Calculated properties

Q: What does GGA-PBEsol give for an In<sub>Al</sub> center (site 3 of 3) in orthorhombic Al<sub>6</sub>TaTi [Cmmm] (1 in 24)?
A: The substitution energy E<sub>sub</sub> is 1.0 eV.

Q: What does GGA-PBE give for cubic NbTaNaKO<sub>6</sub> [F-43m]?
A: The ρ is 5.593 g/cm3, the mean nearest-neighbour (NN) spacing is 2.166 Å, the average distance from K to its 12 nearest neighbors is 2.830 Å and the average distance from Na to its 12 nearest neighbors is 2.830 Å.

Task: estimate the HSE06@PBE result for monoclinic ZrHf<sub>2</sub>S<sub>6</sub> [C2/m].
Answer: theoretical E<sub>g</sub> 1.7 eV

Q: What does PET-OMat-S (machine-learned potential) give for a substitutional vanadium atom in cubic Nb [Im-3m] (1 in 32)?
A: The substitution energy E<sub>sub</sub> is 0.3 eV.

Q: What does GGA-PBE give for rhombohedral ZnCdMg<sub>2</sub>O<sub>4</sub> [R3m]?
A: The electron effective mass is 0.24 m0.

Task: estimate the r²SCAN result for an Au<sub>Ni</sub> center in monoclinic NiPt<sub>2</sub>CoSi<sub>4</sub> [Pm] (1 in 4).
Answer: DOS near E<sub>F</sub> (about ±0.4 eV) 0.284 states/eV per atom

Q: What does GGA-PBE give for the (0 0 1) tetragonal MgK<sub>2</sub>H<sub>2</sub>F<sub>2</sub> surface [I4/mmm] (13.3 Å film)?
A: The ionisation energy is 4.3 eV.

Task: estimate the GGA-PBEsol result for the BaCaZr$_{2}$O$_{6}$ (100) surface [#44] (t$_{film}$ = 5.8 Å).
Answer: surface formation energy 1.0 J/m2

Q: What does GGA-PBE give for a film with its surfaces parallel to the (111) planes of Pt (about 12 Å thick)?
A: The cell parameter a is 2.805 Å, the mean nearest-neighbour (NN) spacing is 2.794 Å and the thickness between the outermost atoms is 9.158 Å.

Task: estimate the PET-OMat-S (machine-learned potential) result for wurtzite AlSb.
Answer: ΔH<sub>f</sub> -0.1 eV per atom
Experiment gives AlSb (F-43m) a formation enthalpy of -50.4 kJ/mol (298 K, tabulated standard enthalpy).

Task: estimate the GGA-PBEsol result for a Si<sub>Ga</sub> center in tetragonal Ga<sub>2</sub>InP<sub>3</sub> [I-4m2] (1 in 10).
Answer: substitution energy E<sub>sub</sub> 1.3 eV

Task: estimate the Stillinger-Weber (force field) result for rhombohedral Hg<sub>2</sub>Cd<sub>3</sub>S<sub>4</sub>Se [R3m].
Answer: lowest zone-center optical phonon frequency (negative if imaginary) 36.91 cm^-1